{"compound": "brucite MgH2O2", "space_group": "P-3m1", "lab value": "volume = 8.15 Å³/atom (diffraction)", "method": "PET-MAD-S 1.6+D3(BJ) (machine-learned potential)", "atomic volume [Å³/atom]": 7.8}